{"compound": "ZnIn₂SeS₃", "space_group": "P2₁/m", "method": "r²SCAN", "calculated Kane parameter Ep for the transition across the lowest direct bandgap [eV]": 1.51, "calculated absorption onset relative to the band gap [eV]": 0.24}
{"compound": "Si₃₅BC₃₅N", "space_group": "P31m", "method": "r²SCAN", "crystal density [g/cm3]": 3.22, "formation energy with respect to competing phases [meV per atom]": 25, "cohesive energy [eV atom⁻¹]": 6.43}
{"compound": "Rb₂H(OH)", "space_group": "Cm", "system": "gap: HSE06, wavelength: 589, thickness: 500", "method": "r2SCAN+rVV10 with independent particles and HSE06's gap, where absorption reaches 1 per μm", "remark": "by direct transitions alone, 0.02 eV above the indirect gap", "photon energy at α = 1 × 10⁴ cm⁻¹ [eV]": 4.80}
{"compound": "(H₃O)Cl", "space_group": "R3m", "method": "r2SCAN+rVV10", "net spin moment [Bohr magnetons per atom]": 0.00}
{"compound": "Sr₃B₂N₄", "space_group": "Pm3̄m", "method": "r²SCAN", "net spin moment [Bohr magnetons per atom]": 0.00}
{"compound": "yttrium scandate", "space_group": "R3c", "method": "an independent-particle absorption spectrum (r2SCAN, shifted to HSE06's gap)", "photon energy at α = 1 × 10⁴ cm⁻¹ [eV]": 6.31, "independent-particle electronic dielectric constant": 3.86, "variation of the optical absorption onset with polarisation [eV]": 0.03, "optical absorption coefficient α at 589 nm [per μm]": 0.00, "double refraction for 589 nm light": 0.055, "calculated absorption onset relative to the band gap [eV]": 0.04}
{"compound": "NaSrP", "space_group": "P6̄2m", "method": "r2SCAN+rVV10", "crystal density [g/cm3]": 3.13, "formation energy with respect to competing phases [meV per atom]": -85, "cohesive energy [eV atom⁻¹]": 3.21}
{"compound": "MgZrOs2", "space_group": "Fm-3m", "method": "r2SCAN+rVV10", "mean absorption cross section per unit volume of a small sphere in water at wavelengths from 700 to 1350 nm [μm² per μm³]": 4.6, "mean absorption cross section per unit volume of a small sphere in water at wavelengths from 400 to 700 nm [μm² per μm³]": 15.6}
{"compound": "strontium metaantimonate", "space_group": "C2/m", "method": "HSE", "calculated band gap [eV]": 3.83, "experiment": "SrSb2O6 (P-31m): band gap = 5.0 eV (powder, optical)"}
{"compound": "copper diphosphide", "space_group": "P2₁/c", "method": "r²SCAN", "total (electronic + ionic) dielectric constant": 14.9}
{"compound": "BaSrTiSnO₆", "space_group": "F4̄3m", "method": "the Bethe-Salpeter equation (on r2SCAN's bands)", "lowest singlet exciton binding energy from the Bethe–Salpeter equation [eV]": 0.999, "energy offset ΔE of the lowest optically bright exciton from the lowest singlet state [meV]": 542, "total oscillator strength of the first bright excitonic transition [per nm³]": 3.06, "f_osc (first bright exciton, optimal polarization) [per nm³]": 3.1, "E(S1) − E(T1) [meV]": 158.0}
{"compound": "SrHgSn", "space_group": "P63mc", "method": "r2SCANh", "heat of formation [eV atom⁻¹]": -0.65}
{"compound": "1T-tantalum disulfide", "space_group": "P3̄m1", "method": "r2SCAN+rVV10", "flat-surface absorptance averaged over the solar spectrum [%]": 55, "−Re(ε)/Im(ε) at a wavelength of 633 nm": 0.12, "633 nm reflectivity [%]": 45}
{"compound": "LaTeCl", "space_group": "P4/nmm", "method": "HSE", "calculated band gap [eV]": 1.21}
{"compound": "PdGe2", "space_group": "Pnnm", "system": "wavelength: 633, thickness: 10", "method": "GGA-PBEsol", "chroma √(a*² + b*²)": 3, "flat-surface absorptance averaged over the solar spectrum [%]": 40, "visible light transmittance of a film 10 nm thick [%]": 15, "width of the energy window where the principal components of Re ε differ in sign [eV]": 0.00, "633 nm reflectivity contrast between light polarizations [points]": 2, "mean absorption cross section per unit volume of a small sphere in water at wavelengths from 400 to 700 nm [μm² per μm³]": 9.2}
{"compound": "cubic CsClO4", "space_group": "F-43m", "method": "HSE", "calculated band gap [eV]": 7.39}
{"compound": "Ca₂BeSi₃N₆", "space_group": "P1", "method": "HSE", "calculated minimum direct band gap [eV]": 4.59}
{"compound": "Cs₂Ag₂Cd", "space_group": "R3̄m", "method": "r²SCAN", "net spin moment [Bohr magnetons per atom]": 0.00}
{"compound": "YGa", "space_group": "Cmcm", "method": "GGA-PBEsol", "intrinsic resistivity at 300 K [μΩ cm]": 51.2}
{"compound": "PdTl", "space_group": "P6₃/mmc", "method": "r²SCAN", "flat-surface absorptance averaged over the solar spectrum [%]": 28, "−Re(ε)/Im(ε) at a wavelength of 633 nm": 1.04, "633 nm reflectivity [%]": 69, "visible light transmittance of a film 10 nm thick [%]": 36}
{"compound": "Na₂TiN₂", "space_group": "C2/c", "method": "r²SCAN", "crystal density [g/cm3]": 2.76, "cohesive energy [eV atom⁻¹]": 4.19}
{"compound": "SrAg₂GeSe₄", "space_group": "I222", "method": "r2SCAN+rVV10", "electron effective mass m* [m_0]": 0.40}
{"compound": "NaLuO₂", "space_group": "R3̄m", "system": "temperature: 300", "method": "r²SCAN", "proportion of heat-carrying phonon scattering due to four-phonon interactions in an r2SCAN BTE calculation at 300 K [%]": 9, "thermal-conductivity-weighted median phonon mean free path at 300 K from r2SCAN BTE calculations [nm]": 37.2}
{"compound": "MoAlB MAB phase", "method": "PBEsol, at 300 K with vibrations", "PBEsol volume at 300 K including vibrational effects [Å^3/atom]": 11.58, "experiment": "volume = 11.61 Å³/atom (diffraction)"}
{"compound": "Cs₃NbO₄", "space_group": "I4̄2m", "method": "r²SCAN", "remark": "without LO-TO splitting", "maximum zone-center phonon frequency (no LO-TO splitting) [cm⁻¹]": 806}
{"compound": "rhombohedral BiFeO3", "space_group": "R3c", "method": "derived from harmonic phonons (r2SCAN+U, with PBE+U's Born charges)", "volumetric specific heat at 298 K from r2SCAN+U harmonic phonons [MJ/(m³·K)]": 2.72}
{"compound": "Ti5Sn3S", "space_group": "P63/mcm", "method": "r²SCAN", "line resistivity at 8 nm linewidth and 300 K (square cross-section, r2SCAN) [μΩ cm]": 60.3}
{"compound": "aluminogermanate sodalite Na₄Al₃Ge₃O₁₂I", "method": "r2SCAN, of the electrons alone, at long wavelengths", "index of refraction": 1.569, "optical anisotropy Δn": 0.000}
{"compound": "La3Pt2", "space_group": "R-3", "method": "r²SCAN", "crystal density [g/cm3]": 9.58, "formation energy with respect to competing phases [meV per atom]": 11, "cohesive energy [eV atom⁻¹]": 5.68, "density of states at the Fermi level [per eV per atom]": 0.89}
{"compound": "MgTiN₂", "space_group": "P6̄m2", "method": "r2SCAN+rVV10", "net spin moment [Bohr magnetons per atom]": 0.00}
{"compound": "Lu₇Y₂Pd₆Cu", "space_group": "P4/mmm", "method": "r²SCAN", "crystal density [g/cm3]": 10.05, "formation energy with respect to competing phases [meV per atom]": 36, "cohesive energy [eV atom⁻¹]": 4.89, "density of states at the Fermi level [per eV per atom]": 0.68}
{"compound": "phospham", "space_group": "R3", "method": "r2SCAN+rVV10", "crystal density [g/cm3]": 2.46, "formation energy with respect to competing phases [meV per atom]": 25, "cohesive energy [eV atom⁻¹]": 4.36}